First-principles data

Rb4ZnCdPbSn (Cm) | vdW-DF3-opt1 (remark: doubtful: it includes the strain energy of another functional's geometry) | ΔH_f: -0.2 eV per atom
ZnInAl10 (C2/m) | r²SCAN | optical reflectivity at a wavelength of 589 nm: 88.01 % | refractive index n (λ = 589 nm): 1.647 | extinction coefficient κ (λ = 589 nm): 6.923 | refractive index n (λ = 193 nm): 0.119 | extinction coefficient κ (λ = 193 nm): 2.230
YAg2Al (Fm-3m) | r²SCAN | density of states within about 0.2 eV of the Fermi energy: 0.336 states/eV per atom | avg. Fermi velocity v_F: 7.149 10⁵ m/s
(1 0 0) LaY4P5 surface (Immm), 8.0 Å slab | optB88-vdW (remark: doubtful: it includes the strain energy of another functional's geometry) | γ_surf: 1.6 J/m^2
In3Sn3Se8 (R-3m), Te substituting for Se (next to 1 In and 3 Sn), 1 in 16 | GGA-PBEsol | energy of substitution: 0.5 eV
(11-20) Ta4C2SbAs surface (P-6m2), 5.0 Å slab | r²SCAN+SOC | density of states within about 0.2 eV of the Fermi energy: 0.529 states/eV per atom
V2CAs2 (R-3m), sheet, 2 layers | r²SCAN+rVV10 | calculated energy gap: 0.0 eV
In4Si (P-1) | HISS | calculated energy gap: 0.0 eV
LaIrAl, (010) film, slab thickness of about 8 Å, surface indexed in the ordered cell | HSE | calculated energy gap: 0.0 eV
D03-ordered triiron aluminide | PBEsol+DMFT | largest persistent d-electron local moment in the paramagnet: 2.211 μB | largest instantaneous d-shell magnetic moment: 2.539 μB
ScTaO4 (scandium tantalate) (P2/m) | TASK | calculated direct gap E_g,dir: 4.674 eV
(1 0 0) Cs2SnCl3Br surface (I4mm), 5.5 Å slab | GGA-PBEsol | CBM depth below vacuum: 2.0 eV
In3Ga2N5 (I-4m2) | r²SCAN | lattice parameter a: 3.378 Å | c lattice constant: 24.16 Å
Ti4Fe2As3, (010) film, about 11 Å thick ({10-10} on the underlying hexagonal axes) | r²SCAN | magnetization M: 0.6 Bohr magnetons per atom
PdSeO3 (palladium selenite) (C2/m), sheet, 2L | optB86b-vdW | calculated energy gap: 0.4 eV [experiment: PdSeO3 (P21/m): optical gap 2.71 eV (nanostructure, 2 layers, UV-vis absorption)]
Pt2NiAg (P4/mmm) | EAM (force field) | V/N: 14 Å³ per atom